{"formula": "Cu2CoSnSe4", "sg": "#42", "case": "-3% [001] uniaxial strain", "observed": "unstrained Cu2CoSnSe4 (I-42m): volume 22.72 Å³/atom (diffraction)", "xc": "MACE-MPA-0 (machine-learned potential)", "cell volume per atom [Å3/atom]": 22.8}
{"formula": "CuPt-ordered In0.5Al0.5P", "xc": "PET-OMAD-S (machine-learned potential)", "formation energy from the elements [eV/atom]": -0.36}
{"formula": "In2AlP2As", "sg": "#44", "xc": "PBE0@PBE", "calculated band-gap energy [eV]": 2.42}
{"formula": "hexagonal BN", "case": "1.5 GPa", "xc": "r2SCAN+rVV10", "me* [m0]": 0.49}
{"formula": "Cs2AuBiBr6", "sg": "#123", "xc": "PBE", "formation energy from the elements [eV/atom]": -1.11}
{"formula": "SnNb2Se6", "case": "atomically thin sheet", "xc": "PBEsol", "formation energy from the elements [eV/atom]": -0.62}
{"formula": "AuNiO2", "sg": "#194", "case": "+3% strain along the [1-100] axis, no transverse cell relaxation", "xc": "PBEsol", "average nearest-neighbor distance [Å]": 1.975, "shortest center-to-vertex distance in the Au coordination polyhedron [Å]": 2.054, "first-shell Au bond distance (max.) [Å]": 2.054}
{"formula": "cubic NaTaO3", "case": "+1% equibiaxial strain in (001)", "observed": "unstrained NaTaO3 (Pm-3m): volume 12.15 Å³/atom (diffraction)", "xc": "r2SCAN", "cell volume per atom [Å3/atom]": 12.5}
{"formula": "BePdF6", "sg": "#148", "case": "(0001) plane strained biaxially by -3.6%, remaining dimensions unchanged", "xc": "PBE", "remark": "doubtful", "me* [m0]": 3.22}
{"formula": "SrCaAsI", "sg": "#25", "xc": "r2SCAN+D3(BJ)-ATM", "me* [m0]": 0.32}
{"formula": "WSO6", "sg": "P4mm", "xc": "PBEsol", "remark": "doubtful", "c-axis lattice parameter [Å]": 4.072}
{"formula": "fcc Ca", "sg": "Fm-3m", "observed": "a = 5.56 Å (fcc, X-ray diffraction), density 1.55 g/cm³ (α, 300 K)", "xc": "PBE", "lattice constant a [Å]": 5.527, "mass density [g/cm3]": 1.577, "average nearest-neighbor distance [Å]": 3.908, "shortest center-to-vertex distance in the Ca coordination polyhedron [Å]": 3.908, "first-shell Ca bond distance (max.) [Å]": 3.908}
{"formula": "RuNi2Sn", "sg": "#225", "xc": "PBE", "formation energy from the elements [eV/atom]": 0.09}
{"formula": "alpha-SrSi2", "observed": "bulk modulus 50.3 GPa (SrSi2 type)", "xc": "r2SCAN", "B0 [GPa]": 63}
{"formula": "ordered Sn0.7Si0.3", "sg": "#44", "case": "(001) plane strained biaxially by +2%, remaining dimensions unchanged", "xc": "PBEsol", "D(E) averaged from about 0.2 eV below to about 0.2 eV above EF [states/eV per atom]": 0.519, "ΔE vs. the undeformed cell [meV atom⁻¹]": 6.965, "mean in-plane stress (negative in compression) [GPa]": 2.227}
{"formula": "SnCdS2", "sg": "P4mm", "case": "at 0.5 GPa", "xc": "LDA", "remark": "doubtful", "D(E) averaged from about 0.2 eV below to about 0.2 eV above EF [states/eV per atom]": 0.246}
{"formula": "CoSO4", "sg": "Cmcm", "case": "at 3 GPa", "xc": "PET-OMat-S (machine-learned potential)", "min. optical phonon freq. at Γ (imag. as negative) [cm^-1]": 137.4}
{"formula": "HfZr2GeO8", "sg": "Amm2", "xc": "PBEsol", "calculated band-gap energy [eV]": 2.49}
{"formula": "WPF", "sg": "#187", "xc": "LDA", "cell volume per atom [Å3/atom]": 14.1}
{"formula": "Fe4CoPtNi4", "sg": "Pm", "case": "+3% biaxial strain in the (001) plane", "xc": "PBE", "cell volume per atom [Å3/atom]": 12.3}
{"formula": "Mn2NiO3", "sg": "#164", "case": "-2.4% [0001] uniaxial strain", "xc": "PBE", "remark": "doubtful: the cells may differ in a second way, such as a distortion that only some of them made, so their differences needn't come from the stated change", "net magnetic moment μ [μB per atom]": 1.75}
{"formula": "Zn2SeTe", "sg": "P3m1", "case": "+1.5% biaxial strain in the (11-20) plane", "xc": "LDA", "cell volume per atom [Å3/atom]": 25.0}
{"formula": "CoNi3Si8", "sg": "Cmmm", "xc": "PBE", "lattice constant a [Å]": 7.652, "b [Å]": 10.77, "c-axis lattice parameter [Å]": 3.833, "mass density [g/cm3]": 4.831, "average nearest-neighbor distance [Å]": 2.323, "shortest center-to-vertex distance in the Si coordination polyhedron [Å]": 2.309}
{"formula": "InAl2Sb3", "sg": "P3m1", "xc": "HSE06", "calculated band-gap energy [eV]": 1.07}
{"formula": "SnZnSe2", "sg": "#187", "xc": "rev-vdW-DF2", "cell volume per atom [Å3/atom]": 31.4}
{"formula": "ordered Zr0.5Ti0.5N", "sg": "#123", "xc": "LAK", "D(E) averaged from about 0.2 eV below to about 0.2 eV above EF [states/eV per atom]": 0.421, "mean Fermi speed [10⁵ m/s]": 7.237}
{"formula": "Na4SnO3", "sg": "#9", "case": "-2.4% equibiaxial strain in (100)", "xc": "GLLB-SC", "calculated band-gap energy [eV]": 3.97}
{"formula": "Ge2Ga2Te5", "sg": "P-3m1", "xc": "LDA", "cell volume per atom [Å3/atom]": 25.3}
{"formula": "Sn4C3Ge", "sg": "#38", "xc": "MACE-MPA-0 (machine-learned potential)", "Hill-averaged shear modulus GH [GPa]": 38.88, "isotropic Young's modulus in the Voigt–Reuss–Hill (VRH) scheme [GPa]": 104.8}
{"formula": "InAl2BAs4", "sg": "R3m", "xc": "PET-MAD-S 1.6 (machine-learned potential)", "B0 [GPa]": 71}
{"formula": "Hf2ZrS4Se2", "case": "sheet, +3.2% uniaxial strain along a shortest lattice vector", "xc": "r2SCAN", "ΔE vs. the undeformed cell [meV atom⁻¹]": 9.327, "σ2D (uniaxial, tensile positive) [N/m]": 2.351}
{"formula": "rhombohedral BaTiO3", "observed": "BaTiO3 (tetragonal, P4mm): band gap 3.3 eV", "xc": "PBEsol", "calculated band-gap energy [eV]": 2.57}